Computed values

Compound, Space group, System, Method, Remark, Result, observed
Ba2FeVO6, Pmm2, -4.5% biaxial strain in the (100) plane, PET-OMat-S (machine-learned potential), -, E_strained − E_unstrained 33.94 meV atom⁻¹; mean in-plane stress σ∥ (positive = tensile) -10.12 GPa, -
NbRb2Cl6, "Fm-3m, cubic", -, GGA-PBEsol, -, theoretical density 3.230 g cm⁻³; average nearest-neighbour interatomic distance 2.647 angstrom; unit-cell edge length a 9.933 angstrom; mean distance d_avg of the 6 nearest atoms from the Nb site 2.400 angstrom, "a = 10.074 Å (300 K, powder X-ray diffraction)"
GeO2, Pccn, -, rigid-ion Morse (force field), -, mean atomic volume 17 Å3/atom, GeO2 (P42/mnm): volume 9.22 Å³/atom (diffraction)
WMoS2Se2, P-3m1, -1% uniaxial strain along [1-100], r2SCAN+D3(BJ), doubtful, effective mass of electrons 0.67 m_0, -
ZnCd4Te5, "Imm2, orthorhombic", -, GGA-PBE, -, heat of formation -0.5 eV/atom, -
NiBNP, "P-6m2, hexagonal", ε_biax = +2.4% in the (0001) plane, rev-vdW-DF2, -, mean atomic volume 14 Å3/atom, -
PdMg2, Fm-3m, -, GGA-PBE, -, mean atomic volume 21 Å3/atom, -
Ga5P2As2Sb, "I-4m2, tetragonal", -, GGA-PBEsol, -, lowest zone-centre optic mode frequency (negative when imaginary) 50.91 1/cm, -
HfLaN2, "P4/mmm, tetragonal", -, PET-OMat-S (machine-learned potential), -, mean atomic volume 15 Å3/atom, -
NiNdO3, "Pm-3m, cubic", -, PET-OMat-S (machine-learned potential), not the ground state, bulk modulus B 163 GPa, -
K3S2O, P3, -0.8% biaxial strain in the (0001) plane, GGA-PBE, -, (0001) out-of-plane strain 0.613 %, -
Bi2BrICl4, -, "sheet, +1.5% biaxial strain in its plane", GGA-PBE, -, hole eff. mass (directional harmonic avg.) 3.126 m_0, -
SnSi7C8, "Cm, monoclinic", -, HSE06@PBE, -, calculated band gap Eg 2.5 eV, -
SiO2, "P6_222, hexagonal", -, non-SCC DFTB (tight binding), -, mean atomic volume 13 Å3/atom, volume 13.23 Å³/atom (diffraction)
cubic TbH2, -, "-2.25% (111) biaxial strain, out-of-plane dimension fixed", GGA-PBEsol, not the ground state, net spin moment 2.0 μB per atom, -
TiSnBa2O6, "Fm-3m, cubic", -1% [110] uniaxial strain, GGA-PBEsol, -, E_strained − E_unstrained 1.185 meV atom⁻¹; applied uniaxial stress (σ > 0 for tension) -2.664 GPa, -
In2PAs, "P-4m2, tetragonal", -, GW (G₀W₀@PBE), -, calculated minimum direct band gap 0.584 eV, -
NbTiCN, "P4/mmm, tetragonal", -, MACE-MPA-0 (machine-learned potential), -, heat of formation -1.1 eV/atom, -
tetradymite-type Sb2SeTe2, -, ε_biax = +2% in the (0001) plane, SevenNet-l3i5+D3(BJ) (machine-learned potential), -, lowest zone-centre optic mode frequency (negative when imaginary) 42.74 1/cm, -
CuBiH4, Cmmm, at 2 GPa, DFT-LDA, -, electronic density of states near the Fermi level (within about 0.2 eV) 0.237 states/eV per atom, -
W, -, -, PW91, -, electronic density of states near the Fermi level (within about 0.2 eV) 0.453 states/eV per atom; ⟨vF⟩ 8.252 10⁵ m/s, -
Ga3N2P, "P6_3mc, hexagonal", -, GGA-PBEsol, -, heat of formation -0.3 eV/atom, -
In7Cu2Ag2Au, "P2, monoclinic", at 4 GPa, r2SCAN meta-GGA, -, electronic density of states near the Fermi level (within about 0.4 eV) 0.336 states/eV per atom, -
ZnGeSe3, -, freestanding sheet, GGA-PBEsol, -, electronic density of states near the Fermi level (within about 0.2 eV) 0.322 states/eV per atom, -